Simulation summary

vdW-DF2 predicts that the (0001) surface of Ca2Mg4Zn [R-3m] (14.8 Å film) has a density of states N(E) averaged over approximately E_F ± 0.2 eV of 0.808 states/eV per atom. PBEsol gives the (010) surface of CoAsS [Pmn2_1, orthorhombic] (13.6 Å film) a density of states N(E) averaged over approximately E_F ± 0.2 eV of 0.214 states/eV per atom. r2SCAN+D3(BJ) gives In2AlGaSSe3 [Pm, monoclinic] a ρ_calc of 4.735 g/cm^3, a ⟨d_NN⟩ of 2.445 Å, an a-axis lattice constant of 6.641 Å, a b lattice parameter of 3.807 Å, a c-axis lattice parameter of 8.541 Å and a ∠(a, c) of the conventional cell of 104.8 °. HSE06 gives Y substituting for Ba in Ba2V2O7 [C2/m] (25% Y) a calculated maximum gap around the Fermi energy of 3.960 eV, a calculated gap between the highest occupied and lowest unoccupied levels of 0.170 eV, a total spin magnetic moment of the cell of 1 μB and a max. atomic spin moment m_s of 0.363 μB. In the lab, undoped Ba2V2O7 (P-1) shows a band gap of 3.09 eV (powder, UV-visible absorption edge). HSE06 predicts that Cs2AuCuTeSe [P1] has a G_H of 5.11 GPa, a VRH-averaged elastic modulus E of 13.46 GPa, a ν_VRH of 0.317, a speed of sound (longitudinal, polycrystalline) of 1.995 km/s, a transverse wave speed c_T in a polycrystalline solid of 1.034 km/s and a Debye temperature from elastic constants of 98.79 K. PBEsol gives the (10-10) surface of Cu3Sn [P6_3/mmc, hexagonal] (9.5 Å film) a surface energy per unit area of 1.04 J/m^2. PBEsol gives Ba3CaRh8In4 [R-3m, rhombohedral] a formation enthalpy of -0.27 eV/atom. MACE-MPA-0 (machine-learned potential) gives Cd4Mg3ZnO8 [P1, triclinic] a bulk modulus of 99 GPa.